When the (101) surface of Pd2AgCu3 [P4/mmm] (5.7 Å film) is calculated with r²SCAN+rVV10+SOC, the electronic density of states near the Fermi level (within about 0.2 eV) is 0.331 states/eV per atom. We ran DFT (LDA) on the (100) surface of Hf-Zr-Ag compound HfZrAg [I4mm] (6.4 Å film) and found that its electronic density of states near the Fermi level (within about 0.2 eV) is 1.346 states/eV per atom. When the (001) surface of AuAg6Zn2 [C2/m] (9.5 Å film) is calculated with DFT-r2SCAN, the electronic density of states near the Fermi level (within about 0.2 eV) is 0.263 states/eV per atom. When the (110) surface of Sc-Co-Ga compound Sc<sub>2</sub>CoGa [Fm-3m] (9.0 Å film) is calculated with DFT-r2SCAN (remark: not the ground state), the electronic density of states near the Fermi level (within about 0.2 eV) is 0.602 states/eV per atom, the near-E<sub>F</sub> spin polarization is -42.54 % and the max. atomic spin moment m<sub>s</sub> is 1.397 Bohr magnetons. We ran TM on PdTeI<sub>2</sub> [P2<sub>1</sub>/m] (remark: doubtful: this method may have relaxed the cell to another structure than the given one) and found that its electronic density of states near the Fermi level (within about 0.2 eV) is 0.088 states/eV per atom. When the (100) surface of La-Pd-Zn compound La<sub>2</sub>PdZn [P2<sub>1</sub>/m] (11.1 Å film) is calculated with DFT-r2SCAN, the electronic density of states near the Fermi level (within about 0.2 eV) is 1.068 states/eV per atom. When the (110) surface of Au-Cu-Zn compound AuCu<sub>2</sub>Zn [Pmmm] (13.1 Å film) is calculated with DFT-HSE06, the electronic density of states near the Fermi level (within about 0.2 eV) is 0.236 states/eV per atom. We ran DFT-r2SCAN on the Hf-Ti-Cu compound HfTiCu [P4/nmm] and found that its electronic density of states near the Fermi level (within about 0.2 eV) is 0.499 states/eV per atom. In the lab, NdSbTe (P4/nmm) shows an ordered moment of 1.7 μB (for Nd, 1.8 K, neutron powder diffraction). We ran DFT-PBEsol on NdSbTe [P4/nmm] and found that its electronic density of states near the Fermi level (within about 0.2 eV) is 1.207 states/eV per atom, its near-E<sub>F</sub> spin polarization is 85.11 % and its max. atomic spin moment m<sub>s</sub> is 2.963 Bohr magnetons. When the (11-20) surface of Au-Cu compound Au<sub>3</sub>Cu [R-3m] (8.5 Å film) is calculated with BEEF-vdW, the electronic density of states near the Fermi level (within about 0.2 eV) is 0.320 states/eV per atom. When the (0001) surface of C40 TaGe2 [P6422] (11.2 Å film) is calculated with DFT-r2SCAN, the electronic density of states near the Fermi level (within about 0.2 eV) is 0.506 states/eV per atom. When the (100) surface of SrPdSb (strontium palladium antimonide) [I4<sub>1</sub>md] (9.0 Å film) is calculated with r²SCAN+SOC, the electronic density of states near the Fermi level (within about 0.2 eV) is 0.596 states/eV per atom.